Simulation summary

r²SCAN+D3(BJ) predicts that ZrMo2S8 (P-3m1) has a calculated band gap of 0.72 eV. r²SCAN gives AgCuHgPbS4 (I-4) a calculated band gap of 0.00 eV. HSEsol predicts that U2Co3Si (P63/mmc) (+3.6% (0001) biaxial strain) has a calculated band gap of 0.00 eV. Measurements on unstrained BaZrN2 (P4/nmm) find a band gap of 1.97 eV (polycrystal, optical absorption edge). WC predicts that BaZrN2 (P4/nmm) (+3% uniaxial deformation along [001]) has a calculated band gap of 1.10 eV. GGA-PBEsol predicts that Sc2HfNiCu2Al3 (Imm2) has a calculated band gap of 0.00 eV. DD-RSH-CAM gives C2N2S2Se (Pnma) a calculated band gap of 4.40 eV. HSE06+D3(BJ) gives C5H5BO4 (P21/c) (-2.4% biaxial strain in the (001) plane) a calculated band gap of 3.54 eV. r²SCAN+D3(BJ) predicts that Tl2Ga2S3Se (R3m) has a calculated band gap of 0.42 eV.